Simulation summary

Within GGA-PBEsol, TiBiAl₂O₆ (space group R32) is found to have a density of states within about 0.2 eV of the Fermi level of 0.322 states/eV per atom, a spin polarisation near the Fermi level of 99.70 % and a largest spin moment on one atom of 0.912 μB.
In the lab, unstrained GaN (F-43m) shows a highest zone-centre phonon of 552 cm⁻¹. Within DFT-LDA, beta-GaN (+2.4% [001] uniaxial strain) (remark: without LO-TO splitting) is found to have a top optical phonon of 552 cm⁻¹.
Within GGA-PBEsol, CaH₂ (space group Fm3̄m) (remark: without LO-TO splitting) is found to have a top optical phonon of 938 cm⁻¹.
Within GGA-PBE, NaLaVO4 (space group I4mm) (+5.4% shear strain between [001] and [100]) is found to have a mean distance to the nearest neighbour of 2.049 Å, a shortest distance from O to its first shell of neighbours of 1.842 Å and a longest distance from O to its first shell of neighbours of 2.337 Å.
Within GGA-PBEsol, ordered In₀.₅Ga₁.₅O₃ (space group Cm) (external pressure of 6 GPa) is found to have a lattice constant a of 11.13 Å, a lattice constant b of 3.058 Å, a lattice constant c of 6.429 Å, a density of 6.609 g/cm³, a mean distance to the nearest neighbour of 1.912 Å and a shortest distance from In to its first shell of neighbours of 2.037 Å.
Within GGA-PBE, Fe4O3F5 (space group Amm2) (-1.5% uniaxial strain along [010]) is found to have a longest distance from F to its first shell of neighbours of 2.173 Å and a mean transverse strain of 0.328 %.
Within GGA-PBEsol, K₆Si₂O₇ (space group P2₁/c) (+2.4% [010] uniaxial strain) is found to have an energy relative to the unstrained cell of 1.781 meV/atom and a uniaxial stress, positive in tension of 1.377 GPa.
Within PET-OMat-S (machine-learned potential), ordered W₀.₅Mo₀.₅N (space group P3m1) is found to have a lowest optical phonon at the zone centre (negative if imaginary) of 85.37 cm⁻¹.
Within PET-MAD-S 1.6 (machine-learned potential), VW₂MoSi₈ (space group P2/m) ((010)-plane biaxial strain: -1%) is found to have an energy relative to the unstrained cell of 4.420 meV/atom and a mean in-plane stress, positive in tension of -5.518 GPa.
Within GW (G0W0 from PBEsol), NaO (space group P6̄2m) ((112̄0)-plane biaxial strain: -2.4%) is found to have a theoretical band gap of 5.1 eV.
ScGe2InTe5 (space group P3m1) (at 4 GPa) was studied in rev-vdW-DF2, where its density of states within about 0.2 eV of the Fermi level equals 0.421 states/eV per atom.
ordered GaP₀.₂₅As₀.₂₅Sb₀.₅ (space group R3m) (at the lattice parameters of In₄PAsSb₂) was studied in GGA-PBEsol, where its theoretical band gap equals 0.0 eV.
In the lab, BiSbSe2Te (phase not stated) shows a band gap of 0.3 eV (single crystal, approximate, bulk gap of topological insulator). BiSbSe2Te (space group R3m) was studied in GLLB-SC, where its theoretical band gap equals 0.8 eV.
LiAg₄Sb₂ (space group R3̄m) was studied in GGA-PBE, where its energy of formation equals -0.1 eV per atom.
YPtZn (space group I4mm) (under +0.75% shear between [001] and [100]) was studied in GGA-PBEsol, where its mean distance to the nearest neighbour equals 2.785 Å, its shortest distance from Y to its first shell of neighbours equals 2.820 Å and its longest distance from Y to its first shell of neighbours equals 3.014 Å.
Mo₅B₆ (space group Cmmm) was studied in SevenNet-0 (machine-learned potential), where its energy of formation equals -0.6 eV per atom.
Measurements on MgTe (P63mc) find a band gap of 3.49 eV (β, wurtzite, direct). Within GW (G0W0 from LDA), wurtzite MgTe (space group P6₃mc) is found to have a theoretical band gap of 3.4 eV.
Within r2SCAN meta-GGA, SnSi5Ge6 (space group C2) (remark: doubtful) is found to have a mean electronic relative permittivity of 14.01 and a long-wavelength refractive index (mean over directions) of 3.742.
GaAl3As4 (space group Pmm2) was studied in GGA-PBEsol, where its volume equals 23 Å³ per atom.
Within MACE-MPA-0 (machine-learned potential), HfNbTi₂Si₄ (space group Pmmm) (remark: without LO-TO splitting) is found to have a top optical phonon of 370 cm⁻¹.
Ti₂PtNiGe₂ (space group P4̄m2) was studied in GW (G0W0 from PBE), where its theoretical smallest direct gap equals 0.934 eV.
ordered NbAs₀.₅P₀.₅ (space group Imm2) (+0.75% [001] uniaxial strain) was studied in GGA-PBE, where its volume equals 17 Å³ per atom.
KSe₃I (space group R3m) was studied in GGA-PBEsol, where its volume equals 36 Å³ per atom.
D022 VAl3 (space group I4/mmm) (+2.4% biaxial strain in the (001) plane) was studied in PET-MAD-S 1.6 (machine-learned potential) (remark: without LO-TO splitting), where its top optical phonon equals 363 cm⁻¹.